WCu3 in Fm-3m (-3.6% biaxial strain in the (001) plane, other dimensions held) was studied in r2SCAN-L, where its calculated band gap equals 0.00 eV.

Within GW (G₀W₀@HSE06), TaOBr2I in C2/m is found to have a calculated band gap of 3.22 eV.

Within LDA, CAsF5N2OTe2 in P21/c is found to have a calculated band gap of 1.58 eV.

Ga6AlAs6Sb in R3m was studied in r2SCAN (remark: doubtful: the gap is so narrow that the bands may be crossed or inverted), where its calculated band gap equals 0.10 eV.

Sr2BiI in R-3m was studied in RS-DDH, where its calculated band gap equals 1.83 eV.

Within B3LYP, PbH3BCl5NSi in P21/m is found to have a calculated band gap of 6.09 eV.

Within AK13, paraelectric barium monoaluminate (-1.2% uniaxial strain along [0001]) is found to have a calculated band gap of 6.79 eV. Experiment gives unstrained BaAl2O4 (P63) a band gap of 5.8 eV (approximate).

Within vdW-DF2, PtPd3Ni2Si3 in Amm2 (+0.75% biaxial strain in the (001) plane) is found to have a calculated band gap of 0.00 eV.

Within HSE06, Ni4GeS4Se in R3m is found to have a calculated band gap of 0.00 eV.

Co7Ir in I4/mmm was studied in TM, where its calculated band gap equals 0.00 eV.

NiTeBr in R3m (on the lattice of RhTeBr) was studied in HSE06, where its calculated band gap equals 0.00 eV.

AsSe (arsenic monoselenide) in F-43m (at 4.5 GPa) was studied in MVS, where its calculated band gap equals 0.00 eV. Experimentally, AsSe (amorphous) at ambient pressure has an optical gap of 2.0 eV (approximate).

A 2D slab of AgF (silver(I) fluoride) (-2% biaxial strain in its plane) was studied in r2SCAN, where its calculated band gap equals 0.19 eV.

Within GW (G₀W₀@r2SCAN), SnGeSi2O8 in Pm (on the lattice of TiGeSi2O8) is found to have a calculated band gap of 5.65 eV.

MnAg5 in Amm2 was studied in HSE06 (remark: not the ground state), where its calculated band gap equals 0.00 eV.

Within SG4, Al2SnN in P63/mmc is found to have a calculated band gap of 0.00 eV.

BaGe4O9 in P321 (+0.8% biaxial strain in the (11-20) plane) was studied in HSE03, where its calculated band gap equals 4.89 eV.

Within r2SCAN+rVV10, beta-krypton difluoride is found to have a calculated band gap of 3.27 eV.

Within HSE06, Mg2SiS4 in P-3m1 (+2% uniaxial strain along [11-20], other dimensions held) is found to have a calculated band gap of 3.28 eV.

rhombohedral Al4C3 in R-3m was studied in HSE06, where its calculated band gap equals 2.18 eV. Experiment gives Al4C3 (R-3m) a band gap of 3.0 eV (approximate value).

Within PBEsol, Ga2Se3 (digallium triselenide) in P61 (+1% biaxial strain in the (10-10) plane, other dimensions held) is found to have a calculated band gap of 0.85 eV. Experiment gives unstrained Ga2Se3 (β, Cc) a band gap of 2.04 eV (77 K, indirect, electroabsorption).

Within HISS, LaGa2 in P6/mmm (+2% uniaxial strain along [1-100], other dimensions held) is found to have a calculated band gap of 0.00 eV. As measured, unstrained LaGa2 (P6/mmm) has a band gap of 0 eV (a metal, no gap).

SrGe3Te4 in Pm (on the lattice of BaGe3Te4) was studied in HSE06, where its calculated band gap equals 0.91 eV.

Within HSE06, Mg2Y3Sn in P-3m1 (+2.4% biaxial strain in the (0001) plane) is found to have a calculated band gap of 0.00 eV.

Within PBEsol, Ag3NO3Se in R3c (+0.5% uniaxial strain along [1-100]) is found to have a calculated band gap of 0.58 eV.

Within HSE12, Zr3TiAs4 in P3m1 (at 7.5 GPa) is found to have a calculated band gap of 0.00 eV.

Within HSE06, PbCdSe2 in P3m1 (at 6 GPa) is found to have a calculated band gap of 1.08 eV.

Within rVV10, C14H8ClNO2 in P212121 (at 4.5 GPa) is found to have a calculated band gap of 1.54 eV.

Within HSE06, Sr3CaO4 in Pm-3m is found to have a calculated band gap of 4.84 eV.

Within WC, Sc4Ni6SiGe in P-3m1 is found to have a calculated band gap of 0.00 eV.

Sr2SnO4 (strontium orthostannate) in P42/ncm was studied in LC-ωPBE, where its calculated band gap equals 10.07 eV. Experimentally, Sr2SnO4 (Cmce) has an optical gap of 4.6 eV (roughly, at an unstated temperature, by optical absorption).

Au3AgIn3Sb2 in I-4m2 was studied in LDA, where its calculated band gap equals 0.00 eV.